DFT results

TPSS gives IrGe (space group Pnma) a volume of 16 Å³ per atom. As measured, IrGe (Pnma) has a volume of 15.37 Å³/atom (diffraction). EAM (force field) gives PtFe (space group Pm-3m) (remark: not the ground state) a volume of 12 Å³ per atom. Experimentally, PtFe (P4/mmm) has a volume of 13.70 Å³/atom (diffraction). CHGNet 0.3.0 (machine-learned potential) gives GaAl2N3 (space group P3m1) ((0001) biaxial strain, ε = +1%) a volume of 11 Å³ per atom. PET-OMAD-S (machine-learned potential) predicts that V6PbGe (space group P-6m2) has a volume of 14 Å³ per atom.